Computed values

[PBE+D3(BJ)] hexagonal CsMgBr₃ (cesium magnesium bromide) (P6₃/mmc) (remark: doubtful: it includes the strain energy of another functional's geometry): formation energy = -1.9 eV/atom
[LDA] orthorhombic CdZnSeTe (Pmm2): computed band gap = 0.4 eV
[PET-OMat-S (machine-learned potential)] monoclinic SnGe₃Se₄ (Cm): bulk modulus = 32 GPa
[PBE0] PbFCl-type BaFI: computed band gap = 5.5 eV
[GFN1-xTB (tight binding)] CuAu-ordered GaAlAs₂ (P4̄m2): volume = 23 Å³/atom
[rSCAN] hexagonal TaSiC₂ (P6₃mc) (remark: doubtful: it includes the strain energy of another functional's geometry): formation energy = 0.0 eV/atom
[r2SCAN+rVV10] tetragonal SrGa₂ (strontium digallide) (I4₁/amd) (remark: doubtful: it includes the strain energy of another functional's geometry): formation energy = -0.6 eV/atom
[PBE0@PBE] monoclinic In₃AlAs₂P₂ (Cm), superlattice with 4/4 periodicity: computed band gap = 2.0 eV
[r²SCAN] orthorhombic TiVO₄ (Pnc2): density of states within about 0.4 eV of the Fermi level = 0.256 states/eV per atom, spin polarisation near the Fermi level = 99.72 %, largest spin moment on one atom = 1.021 μB
[PET-OMAD-S (machine-learned potential)] hcp hafnium: volume = 22 Å³/atom [measured: volume 22.38 Å³/atom (diffraction)]
[r²SCAN] tetragonal CuAuAgIn (P4/mmm), superlattice with 1/1 periodicity: density of states within about 0.4 eV of the Fermi level = 0.261 states/eV per atom
[PBE+D3(BJ)] SnS₂ (tin disulfide), sheet, bilayer, parallel stacking, S above subsurface S: electron affinity = 5.2 eV